PdPbF₆ (R3̄m) / r2SCAN / lattice constant a 7.287 Å / lattice constant c 6.985 Å
RbZn2BO3Br2 (R32) / r2SCAN / lattice constant a 4.986 Å / lattice constant c 29.46 Å; vs experiment: a = 4.982, c = 29.2 Å (single crystal, 293 K, single-crystal X-ray diffraction)
Pd₃S₈ (R3̄) / r2SCAN / lattice constant a 8.400 Å / lattice constant c 9.884 Å
La₂Ag₄InGa₃ (P4̄m2) / r2SCAN / lattice constant a 4.447 Å / lattice constant c 11.10 Å
SrPtIn (P31m) / r2SCAN / lattice constant a 7.669 Å / lattice constant c 4.318 Å
olivine-type CoPO₄ / r2SCAN (remark: not the ground state) / lattice constant a 9.564 Å / lattice constant b 5.844 Å / lattice constant c 4.826 Å
Mg₂Cd₃HgTe₆ (P4̄m2), Be replacing Mg, 1 out of 8 / r2SCAN / lattice constant a 4.618 Å / lattice constant c 19.29 Å / mean distance from the doped site to its 4 nearest neighbours 2.518 Å / change in volume per atom -1.583 %
α-Si3N4 (P31c), Ag substituting for Si (site 1 of 2), 1 in 24 / HSE06 / lattice constant a 7.786 Å / lattice constant c 5.663 Å / mean distance from the doped site to its 4 nearest neighbours 2.035 Å / change in volume per atom 1.554 %
MnIr3 (I4/mmm), Mg substituting for Mn, 1 in 8 / r2SCAN / lattice constant a 3.823 Å / lattice constant c 7.669 Å / mean distance from the doped site to its 12 nearest neighbours 2.732 Å / change in volume per atom 0.423 %
Zr₂Ti₂CrN₅ (R3m) / r2SCAN / lattice constant a 3.098 Å / lattice constant c 37.53 Å
chalcopyrite MgGeP₂, As replacing Mg, 1 out of 8 / r2SCAN / lattice constant a 5.843 Å / lattice constant c 10.31 Å / mean distance from the doped site to its 4 nearest neighbours 2.513 Å / change in volume per atom 0.084 %
Pd₃Ni₂ (C2/c) / PBEsol / lattice constant a 4.601 Å / lattice constant b 13.14 Å / lattice constant c 4.603 Å
WMo₄N₅ (P6̄m2) / r2SCAN / lattice constant a 2.858 Å / lattice constant c 14.29 Å
SrMg₄Y₃ (P4/mmm), Cd replacing Mg, 1 out of 16 / r2SCAN / lattice constant a 5.518 Å / lattice constant c 7.744 Å / mean distance from the doped site to its 14 nearest neighbours 3.590 Å / change in volume per atom -0.584 %
RaSr2F6 (I4/mmm) / HSE06 / lattice constant a 4.225 Å / lattice constant c 18.24 Å / density 5.257 g/cm³ / mean distance to the nearest neighbour 2.569 Å / shortest distance between two atoms 2.546 Å
MnCoSn4 (C2/m), Fe substituting for Co, 1 in 4 / r2SCAN (remark: doubtful) / lattice constant a 9.191 Å / lattice constant b 11.50 Å / lattice constant c 6.509 Å / mean distance from the doped site to its 10 nearest neighbours 2.801 Å / change in volume per atom 0.355 %
Rb₂NaInI₄ (P2/m), Zn replacing In, 1 out of 4 / HSE06 / lattice constant a 8.687 Å / lattice constant b 4.979 Å / lattice constant c 8.672 Å / mean distance from the doped site to its 6 nearest neighbours 3.291 Å / change in volume per atom -2.177 %
CuCoS₂ (R3̄m) / r2SCAN / lattice constant a 3.357 Å / lattice constant c 19.75 Å / density 4.824 g/cm³ / mean distance to the nearest neighbour 2.168 Å / shortest distance between two atoms 2.140 Å
Ta2W5 (R-3m) / r2SCAN / lattice constant a 4.519 Å / lattice constant c 19.46 Å / density 18.54 g/cm³ / mean distance to the nearest neighbour 2.735 Å / shortest distance between two atoms 2.685 Å
thortveitite (Sc2Si2O7) (C2/m), Ta substituting for Sc, 1 in 6 / r2SCAN / lattice constant a 6.535 Å / lattice constant b 8.560 Å / lattice constant c 4.662 Å / mean distance from the doped site to its 6 nearest neighbours 2.145 Å / change in volume per atom 0.587 %
AgCuIn₂Te₄ (I4̄2m) / r2SCAN / lattice constant a 6.374 Å / lattice constant c 12.64 Å
Ni₇Cu₂ (P6̄2m) / r2SCAN / lattice constant a 6.815 Å / lattice constant c 2.422 Å
ferroelectric orthorhombic ZrO₂, In replacing Zr, 1 out of 8 / r2SCAN / lattice constant a 5.271 Å / lattice constant b 5.105 Å / lattice constant c 5.136 Å / mean distance from the doped site to its 7 nearest neighbours 2.235 Å / change in volume per atom 1.085 %
HgS (Pnma) / r2SCAN+D3(BJ) / lattice constant a 7.236 Å / lattice constant b 6.407 Å / lattice constant c 4.266 Å / density 7.814 g/cm³ / mean distance to the nearest neighbour 2.375 Å / mean distance from S to its 2 nearest neighbours 2.377 Å; vs experiment: HgS (phase not stated): density = 8.1 g/cm³ (given as specific gravity)
PtCu₆ (R3̄) / r2SCAN / lattice constant a 6.808 Å / lattice constant c 6.324 Å / density 11.31 g/cm³ / mean distance to the nearest neighbour 2.539 Å / shortest distance between two atoms 2.531 Å
InGaPAs (P-4m2) / r2SCAN / lattice constant a 4.079 Å / lattice constant c 11.63 Å
Sc₂SbTe (R3m) / r2SCAN / lattice constant a 4.091 Å / lattice constant c 21.41 Å / density 5.445 g/cm³ / mean distance to the nearest neighbour 2.915 Å / shortest distance between two atoms 2.865 Å
Mn2TiSe4 (P-1) / r2SCAN / lattice constant a 3.733 Å / lattice constant b 6.613 Å / lattice constant c 6.957 Å / density 5.354 g/cm³ / mean distance to the nearest neighbour 2.575 Å / mean distance from Ti to its 6 nearest neighbours 2.601 Å
Ti2Pt2SSe7 (P3m1) / r2SCAN+D3(BJ) / lattice constant a 3.623 Å / lattice constant c 22.68 Å
Pb₂Cd₂S₃Te (Pm) / r2SCAN / lattice constant a 7.355 Å / lattice constant b 4.298 Å / lattice constant c 7.678 Å
Cu₂CrS₄ (I4̄2m) / r2SCAN+rVV10 / lattice constant a 5.217 Å / lattice constant c 9.946 Å / density 3.771 g/cm³ / mean distance to the nearest neighbour 2.161 Å / mean spacing of the layers 4.973 Å
1T-NbS2 (P-3m1) / r2SCAN+D3(BJ) / lattice constant a 3.370 Å / lattice constant c 5.880 Å; vs experiment: NbS2 (P-3m1): a = 3.42, c = 5.938 Å (film, 293 K, synchrotron powder XRD)